Calculated properties

Calculations on alpha-CaF$_2$ with LDA yield a cell volume per atom of 13 Å³/atom. Measurements on CaF2 (Fm-3m) find a volume of 13.59 Å³/atom (diffraction).

With PBE, we obtain for PdHfSi (Pnma, No. 62) a cell volume per atom of 16 Å³/atom. Measurements on PdHfSi (Pnma) find a volume of 16.05 Å³/atom (diffraction).

With MACE-MPA-0+D3(BJ) (machine-learned potential), we obtain for Al$_4$GaAs$_5$ (I$\bar{4}$, No. 82) a cell volume per atom of 23 Å³/atom.

Calculations on AlN (Fm-3m) with PBEsol yield a cell volume per atom of 8 Å³/atom. When AlN (P63mc) is measured, the volume is 10.43 Å³/atom (diffraction).

With MACE-MPA-0 (machine-learned potential), we obtain for CsCl-type CsI (Pm-3m) a cell volume per atom of 51 Å³/atom. When CsI (Pm-3m) is measured, the volume is 47.62 Å³/atom (diffraction).

With PBEsol, we obtain for NbZrP (Pnma, No. 62) a cell volume per atom of 17 Å³/atom. As measured, it has a volume of 17.08 Å³/atom (diffraction).

Calculations on TlI (Cmcm) with LDA yield a cell volume per atom of 35 Å³/atom. As measured, it has a volume of 38.86 Å³/atom (diffraction).

Calculations on K$_3$TeH (Pm$\bar{3}$m, No. 221) with PBEsol yield a cell volume per atom of 29 Å³/atom.